[GW (G₀W₀@r²SCAN)] MgTe (P42/mnm), at 2 GPa: computed direct band gap = 4.099 eV; vs measured: MgTe (F-43m) at ambient pressure: band gap = 3.5 eV (quoted in the Experimental column of Table 1)
[PBEsol] AsB4PSb2 (I-42m), +3% biaxial strain in the (001) plane: computed energy gap = 0.44 eV
[LDA] CaSe4Sn3 (Pm-3m): mean atomic volume = 25.5 Å3/atom
[r2SCAN] HgMg2Zr2 (I4/mmm): heat of formation = -0.08 eV per atom
[r2SCAN] CaGaLaSi (Amm2): DOS near E_F (about ±0.4 eV) = 0.451 states/eV per atom
[HSE06] ZrCo4Cu (F-43m): computed energy gap = 0.00 eV
[HSE06] Al3BN4 (P-43m): computed direct band gap = 4.622 eV
[LDA] GaN4PZn2 (I-4), +1% biaxial strain in the (001) plane: energy relative to the unstrained structure = 1.729 meV atom⁻¹, avg. in-plane stress (+ = tension) = 2.615 GPa
[LDA] Sc4AlGaN2 (P-6m2): DOS near E_F (about ±0.2 eV) = 0.564 states/eV per atom
[r²SCAN-L] rhombohedral FeLaO3 (R-3c), -3% uniaxial strain along [0001], other dimensions held: net magnetic moment μ = 0.76 μ_B/atom; vs measured: unstrained FeLaO3 (orthorhombic perovskite, Pnma): saturation moment per atom = 0.0088 μB (single crystal, in a saturating field, weak ferromagnetic moment of canted antiferromagnet)
[LDA] Ga2InP2Sb (Cm): computed direct band gap = 0.240 eV
[r2SCAN] In4NSb3 (Cm): mean atomic volume = 29.2 Å3/atom
[r2SCAN] Cu3Sn4 (C2/m) (remark: without LO-TO splitting): highest optical phonon frequency at Γ = 184 cm^-1
[HISS] AsCu3S4 (P-43m), -2% uniaxial strain along [110]: energy relative to the unstrained structure = 2.256 meV atom⁻¹, stress along the uniaxial loading direction (positive for tension) = -1.989 GPa
[HSE06] NNbV (P31m) (remark: doubtful: it includes the strain energy of another functional's geometry): heat of formation = -1.01 eV per atom
[r²SCAN+D3(BJ)] Mg3NbSbO8 (R3m): static dielectric constant = 8.8
[r2SCAN] Na2ScPS4 (P2/m): heat of formation = -1.25 eV per atom
[HSE06] K4Sb2Zn (R-3m), -1% biaxial strain in the (10-10) plane: mean atomic volume = 42.9 Å3/atom
[r²SCAN+rVV10] NiO3Zr (R-3), +0.5% biaxial strain in the (10-10) plane: mean atomic volume = 11.3 Å3/atom
[MACE-MPA-0 (machine-learned potential)] IrRhZnGa (F-43m), +3% biaxial strain in the (110) plane: mean atomic volume = 14.4 Å3/atom
[optB88-vdW] Se2SnZn (P63mc) (remark: without LO-TO splitting): highest optical phonon frequency at Γ = 234 cm^-1
[LDA] NbSe2Te2W (P3m1) (remark: doubtful: it includes the strain energy of another functional's geometry): heat of formation = -0.45 eV per atom
[evGW0@r²SCAN] SrH2PbO2BrCl (Cm): computed energy gap = 5.34 eV
[WC] Hf2O6Ti (P-31m): C13 = 150.7 GPa, C33 = 269.9 GPa, C44 = 142.1 GPa, ν (Hill average) = 0.279, longitudinal acoustic velocity (polycrystalline average) = 6.786 km/s, transverse elastic wave velocity in the polycrystal = 3.757 km/s
[PBEsol] ClN3Pb (P21/m), +1.6% uniaxial strain along [001]: energy relative to the unstrained structure = 0.445 meV atom⁻¹, stress along the uniaxial loading direction (positive for tension) = 0.502 GPa
[PBEsol] Al3Co2Ru (P4/mmm): heat of formation = -0.62 eV per atom
[PET-OMat-S (machine-learned potential)] AsCaCu2Si (I4mm): compression modulus = 84 GPa
[r2SCAN] AgPt3Ru2 (P4/mmm): crystallographic density D_x = 16.55 g/cm³, mean NN distance = 2.696 Å, a = 2.734 Å, cell parameter along the c axis = 12.02 Å, average Pt-site bond length (12 nearest neighbors) = 2.768 Å
[LDA] Cu2CoIrS4 (Pm) (remark: doubtful: it includes the strain energy of another functional's geometry): formation energy referenced to the P21/m phases of CuIrS2 and CuCoS2 = 14.44 meV atom⁻¹
[PET-MAD-S 1.6 (machine-learned potential)] MoNbP3Ta (Cm): polycrystalline shear modulus in the Voigt-Reuss-Hill approximation = 117.2 GPa, Hill Young's modulus E_H = 287.3 GPa, ν (Hill average) = 0.226, longitudinal acoustic velocity (polycrystalline average) = 6.293 km/s, transverse elastic wave velocity in the polycrystal = 3.745 km/s, elastic Debye temperature θ_D = 496.9 K
[PBEsol] Al2Ga3Ru (R-3m): heat of formation = -0.06 eV per atom
[PBEsol] HfIr4NbZn2 (P4/mmm): lowest Γ-point phonon frequency excluding acoustic modes (imaginary reported as negative) = 88.13 cm^-1, phonon-induced electrical resistivity parallel to the basal plane at 300 K = 20.80 μΩ·cm, phonon resistivity ρ_ph parallel to c at T = 300 K = 4.190 μΩ·cm, electron-phonon coupling constant λ = 0.230, electron mean free path at 300 K = 14.20 nm